Simulation summary

crystal	symmetry	system	experimental value	theory	remark	result
La₂ZrS₅	#62	-	-	HSEsol	-	formation energy -2.28 eV/atom
Y₂Mo₄O₁₅	#14	structure relaxed at the r²SCAN level	-	G₀W₀@HSE06	-	calculated least direct gap 6.18 eV
Ti₂AlN	#194	-	-	HSE06	-	elastic constant C33 319 GPa; elastic constant C44 141 GPa; elastic constant C66 143 GPa
MnBr₂	#164	-	ordered moment = 5 μB (trigonal, for Mn, 1.35 K)	vdW-DF-cx	-	spin moment of Mn 4.37 μB
thiospinel ZnCr₂S₄	-	-	bulk modulus = 96 GPa (300 K, synchrotron powder XRD in a diamond anvil cell with helium)	HSEsol	-	bulk modulus 103 GPa
Tl₂SnS₃	#12	structure relaxed with r2SCAN+rVV10	band gap = 1.44 eV (monoclinic)	G₀W₀@PBE	-	calculated least direct gap 1.71 eV
O'3-NaNiO2	C2/m	-	-	r2SCAN	-	isotropic shear modulus 81.0 GPa; isotropic Young's modulus 202 GPa; isotropic Poisson's ratio 0.245; elastic constant C11 219 GPa; elastic constant C12 84.9 GPa; elastic constant C13 63.3 GPa
Mg2Cu	Fddd	-	a = 9.07 Å (oF48, on the paper's own axes)	HSE06	-	lattice constant a 5.282 Å; lattice constant b 9.071 Å; lattice constant c 18.289 Å
rock salt RbI	#225	-	static permittivity = 5 (NaCl structure, 350 K)	revPBE	-	static dielectric constant 6.8
YAl₂	#227	-	a = 7.843 Å (Cu2Mg type)	HSEsol	-	lattice constant a 7.811 Å
orthorhombic perovskite NdScO₃	-	-	-	PBEsol	-	formation energy -3.57 eV/atom
Na₂CdGe₂S₆	#9	-	volume = 23.93 Å³/atom (293 K, diffraction)	HSEsol	-	volume 23.8 Å³/atom
HgF₂	#225	-	a = 5.537 Å (fluorite, 298 K)	BEEF-vdW	-	lattice constant a 5.699 Å
dioptase (CuSiO₃·H₂O)	-	-	-	optB86b-vdW	in its own antiferromagnetic order	net magnetic moment 0.00 μB/atom
NbMn2	P63/mmc	-	-	HSEsol	in its own antiferromagnetic order	net magnetic moment 0.00 μB/atom
B2 TlBr	-	-	electronic permittivity = 5.41 (CsCl type)	r2SCAN0	-	electronic permittivity 5.00
NaBH₄	#137	-	a = 4.332, c = 5.869 Å (10 K, neutron powder diffraction)	r2SCAN	-	lattice constant a 4.283 Å; lattice constant c 5.791 Å
RbOs₂O₆ beta-pyrochlore	-	-	-	vdW-DF2	-	spin moment of Os 0.00 μB
RuIn3	P42/mnm	on the r2SCAN structure	-	HSE06	-	calculated band gap 0.56 eV
GaSb	-	-	band gap = 0.67 eV (direct)	LAK	-	calculated band gap 0.15 eV
xenotime YPO4	I41/amd	-	band gap = 8.1 eV	HSE06	-	calculated band gap 7.83 eV
SnGeS₃	#14	-	-	HSE06+D3	-	formation energy -0.46 eV/atom
hexagonal ReB2	P63/mmc	-	a = 2.899 Å (hexagonal ReB2, synchrotron powder XRD)	PBEsol	-	lattice constant a 2.890 Å; lattice constant c 7.453 Å
MnAl₂O₄ spinel	#227	-	a = 8.277 Å (spinel)	PBE0	-	lattice constant a 8.192 Å
α-Na₃PS₄	-	-	-	r2SCANh	the highest polar mode's	TO phonon at Γ 571 cm⁻¹
La₄FeSb₂Se₁₀	#57	-	-	LDA	-	spin moment of Fe 2.81 μB
chalcopyrite ZnGeP2	I-42d	-	-	HSEsol	-	highest phonon at Γ with LO-TO splitting 419 cm⁻¹
Ag	-	-	a = 4.086 Å (99.999% purity)	revPBE+D3	-	lattice constant a 4.044 Å
IrS₂	#62	-	formation enthalpy = -144.8 kJ/mol (298 K)	PBE	-	formation energy -0.41 eV/atom
Er₂CdS₄ spinel	-	-	-	vdW-DF3-opt2	-	formation energy -1.75 eV/atom
pyrite-type OsS₂	-	structure relaxed at the r²SCAN level	optical gap = 2.0 eV (298 K)	QSGW	-	calculated band gap 0.97 eV
BaIrO3	Pm-3m	-	BaIrO3 (C2/m): net moment = 0.006 μB/atom (a weak ferromagnet's, saturated only at 20 T, at 5 K)	vdW-DF3-opt2	-	net magnetic moment 0.00 μB/atom